{"compound": "Y5Si4", "space_group": "Cmce, no. 64", "method": "r²SCAN", "atomic volume [Å3/atom]": 23.8}
{"compound": "ordered GdI0.5Cl2.5", "space_group": "Amm2, no. 38", "method": "r²SCAN", "bulk modulus K [GPa]": 17}
{"compound": "KLaTiNbO6", "space_group": "F-43m", "method": "r²SCAN", "total magnetic moment per atom [μ_B/atom]": 0.00}
{"compound": "Li5Mg2Ag5", "space_group": "C2/m, no. 12", "method": "r²SCAN", "bulk modulus K [GPa]": 47}
{"compound": "Cd3ZnTe4", "space_group": "I-42m", "method": "B3LYP", "total magnetic moment per atom [μ_B/atom]": 0.00}
{"compound": "(100)-oriented V6RhCu surface", "space_group": "Pm-3, no. 200", "method": "r²SCAN", "surface energy γ [J/m2]": 2.85}
{"compound": "calcite-type AlBO3", "space_group": "R-3c", "system": "(10-14) surface", "method": "r²SCAN", "surface energy γ [J/m2]": 1.06}
{"compound": "ZnPbBiSb", "space_group": "R3m, no. 160", "method": "r2SCAN+rVV10", "modulus of rigidity [GPa]": 15, "elastic modulus [GPa]": 39}
{"compound": "Ba3MgTa2O9", "space_group": "P63/mmc, no. 194", "experimental value": "Ba3MgTa2O9 (P-3m1): volume = 13.65 Å³/atom (diffraction)", "method": "HSE", "atomic volume [Å3/atom]": 14.3}
{"compound": "Nowotny–Juza LiZnAs", "method": "r2SCAN+rVV10", "κL along the highest-κ direction at 300 K (r2SCAN, BTE) [W/mK]": 7.30}
{"compound": "CaCr(PO4)2", "space_group": "C2/m, no. 12", "method": "r2SCAN+U", "E_form [eV per atom]": -2.64}
{"compound": "CuPt-type In0.5Ga0.5P", "method": "MPB, on r2SCAN with the gap of HSE06", "smallest distance between the centers of two waveguides for 1550 nm light [nm]": 1186}
{"compound": "In4SnSe8", "space_group": "R3m, no. 160", "method": "r2SCAN+rVV10", "theoretical density [g/cm3]": 5.74, "energy above the lowest-energy combination of other phases [meV/atom]": 12, "cohesive energy per atom [eV per atom]": 3.33}
{"compound": "(100)-oriented BaTiF6 surface", "space_group": "Fm-3m, no. 225", "method": "r2SCAN+U+rVV10", "valence band maximum below the vacuum level [eV]": 9.08}
{"compound": "beta-Ca2SiO4", "space_group": "P21/c, no. 14", "system": "temperature: 300", "method": "r²SCAN", "κL along the highest-κ direction at 300 K (r2SCAN, BTE) [W/mK]": 3.38, "Tr(κL)/3 of the isotopically pure material at 300 K (BTE, r2SCAN functional) [W/mK]": 2.90, "four-phonon (4ph) share of scattering among the phonons responsible for heat transport at 300 K from the Peierls–Boltzmann equation in r2SCAN [%]": 12.1, "MFP below which phonons contribute 50% of κ_lat at 300 K (r²SCAN, BTE) [nm]": 12.4, "BTE-calculated LTC along the a axis at 300 K using r2SCAN [W/mK]": 2.64, "κL along b at 300 K (r2SCAN, phonon BTE) [W/mK]": 3.38}
{"compound": "Ta2Cr2C3", "space_group": "R-3m, no. 166", "method": "r²SCAN", "theoretical density [g/cm3]": 10.63, "energy above the lowest-energy combination of other phases [meV/atom]": 29, "cohesive energy per atom [eV per atom]": 6.90, "total DOS at the Fermi energy [per eV per atom]": 0.24}
{"compound": "Mn2Fe3Al3", "space_group": "Immm", "method": "r²SCAN", "E_form [eV per atom]": -0.19}
{"compound": "Na5GdMo4O16", "space_group": "I41/a", "method": "r2SCAN+U", "calculated Kane energy parameter of the lowest vertical band-to-band transition [eV]": 0.00, "calculated energy of the absorption threshold above the fundamental gap [eV]": 0.12, "Δn at 589 nm": 0.006, "refractive index at a wavelength of 589 nm": 2.05}
{"compound": "kiddcreekite Cu6SnWS8", "method": "HSE", "valence band complexity factor Nv*K* from HSE06": 3.0, "HSE06 hole effective mass along the lightest direction [mₑ]": 1.13, "HSE06 hole effective mass along the heaviest direction [mₑ]": 1.13, "minimum vertical separation between the two highest valence bands near the VBM (HSE06) [eV]": 0.01, "assured HSE06 complexity factor for holes": 3.0, "assured hole density-of-states effective mass (HSE06) [mₑ]": 2.33}
{"compound": "Rb2HgGeTe4", "space_group": "I-42m, no. 121", "method": "HSE", "calculated band gap [eV]": 1.07}
{"compound": "NiSn", "space_group": "P63/mmc", "method": "r²SCAN", "bulk modulus K [GPa]": 126}
{"compound": "ZrRu3C", "space_group": "Pm-3m, no. 221", "method": "r²SCAN", "atomic volume [Å3/atom]": 13.5}
{"compound": "(321)-oriented Sr2Ni3Ge5 surface", "space_group": "Ibam, no. 72", "system": "no spin", "method": "r²SCAN", "E_vac − EF [eV]": 3.70}
{"compound": "Hf4BN3", "space_group": "C2/m, no. 12", "method": "r²SCAN", "bulk modulus K [GPa]": 249}